Computed values

When BeCdZnTe3 [P3m1] is calculated with HSE06, the calculated direct band gap is 2.064 eV.

We ran PBEsol on LiNbIrAl [No. 216] (remark: doubtful: the gap is so narrow that the bands may be crossed or inverted) and found that its calculated direct band gap is 0.820 eV.

We ran HISS on a (010)-oriented surface of BeHgS2 [No. 31] (7.6 Å thin film) and found that its calculated direct band gap is 2.750 eV.

Experiment gives Si (Fd-3m) a smallest direct gap of 3.35 eV (298 K, unstrained, E0' transition at zone centre). When the (110) surface of Si [C2/m] (10.8 Å film, hydrogen-capped) is calculated with LDA, the calculated direct band gap is 1.997 eV.

When a (110)-oriented surface of La2NSeF [No. 12] (15.1 Å thin film) is calculated with HISS, the calculated direct band gap is 3.395 eV.

When a (010)-oriented surface of ordered Hg0.5Zn0.5S [No. 33] (4.0 Å thin film) is calculated with r2SCAN+SOC, the calculated direct band gap is 2.458 eV.

We ran HISS+SOC on a (11-20)-oriented surface of CsTiO6I [No. 149] (10.4 Å thin film) and found that its calculated direct band gap is 4.795 eV.

When a (100)-oriented surface of InAl4As3Sb2 [No. 5] (9.4 Å thin film) is calculated with HSEsol, the calculated direct band gap is 1.306 eV.

We ran HSE12s on InSbO3 [R3m] and found that its calculated direct band gap is 4.990 eV.

When a (11-20)-oriented surface of RbGeO6I [No. 149] (5.1 Å thin film) is calculated with r2SCAN, the calculated direct band gap is 1.825 eV.

When a 2D sheet of SbInSeTe2 [No. 160] (1-layer) is calculated with PBE0@PBE, the calculated direct band gap is 1.914 eV.

We ran HSE06 on a (11-20)-oriented surface of InAlNSb [No. 156] (7.8 Å thin film) and found that its calculated direct band gap is 0.446 eV.

In experiments on bulk UO3 (P21), the band gap is 2.17 eV (experimental value quoted from Idriss). We ran PBEsol+U on a (10-10)-oriented surface of alpha-UO3 [No. 164] (16.3 Å thin film) and found that its calculated direct band gap is 2.103 eV.

We ran PBEsol on the (11-20) surface of GaBN2 [P3m1] (4.3 Å film) and found that its calculated direct band gap is 1.559 eV.

When a (010)-oriented surface of monoclinic Sr2ScSbO6 (8.5 Å thin film) is calculated with r2SCAN+rVV10, the calculated direct band gap is 2.689 eV.

We ran HISS on Rb2CdF2Cl2 [I4/mmm] and found that its calculated direct band gap is 6.367 eV.

We ran HSE12 on the (100) surface of Sn5SSe4 [C2/m] (6.0 Å film) and found that its calculated direct band gap is 1.403 eV.

When In6Ga2TeSe7 [No. 8] is calculated with HSE12, the calculated direct band gap is 1.504 eV.

We ran HISS on a 2D sheet of BSe [No. 160] (2-layer slab) and found that its calculated direct band gap is 4.485 eV.

When a (100)-oriented surface of KNaLaNbO5 [No. 129] (11.5 Å thin film) is calculated with HSE12s, the calculated direct band gap is 4.296 eV.

When a (10-10)-oriented surface of RbK2I3 [No. 164] (13.1 Å thin film) is calculated with HSE06, the calculated direct band gap is 3.518 eV.

When the (110) surface of ZnPo [F-43m] (15.5 Å film) is calculated with optB86b-vdW, the calculated direct band gap is 0.406 eV.

We ran HISS on the (10-10) surface of Ga6P5As [P31m] (11.6 Å film) and found that its calculated direct band gap is 2.642 eV.

When Pb3Sn2SeTe4 [No. 139] is calculated with HSE06, the calculated direct band gap is 0.368 eV.

When the (001) surface of RbSnCl3 [P21/m] (7.8 Å film) is calculated with HISS, the calculated direct band gap is 5.123 eV.

When the (110) surface of Fr4HfTe4 [I-42m] (21.9 Å film) is calculated with r2SCAN, the calculated direct band gap is 2.523 eV.

We ran r2SCAN on a (110)-oriented surface of Tl2Pb2Se3 [No. 12] (8.2 Å thin film) and found that its calculated direct band gap is 1.651 eV.

We ran HSE06 on the (110) surface of CdPo [F-43m] (11.8 Å film) and found that its calculated direct band gap is 1.166 eV.

When Cs2TiClBr5 [No. 107] is calculated with HISS+SOC, the calculated direct band gap is 3.305 eV.

We ran HSE12 on a (110)-oriented surface of Bi2Ge2O7 [No. 12] (11.3 Å thin film) and found that its calculated direct band gap is 3.825 eV.

We ran HISS on ordered PtS0.75Se1.25 [No. 8] and found that its calculated direct band gap is 1.064 eV.

We ran PBEsol on a (100)-oriented surface of Ag3BrI2 [No. 44] (11.3 Å thin film) and found that its calculated direct band gap is 1.467 eV.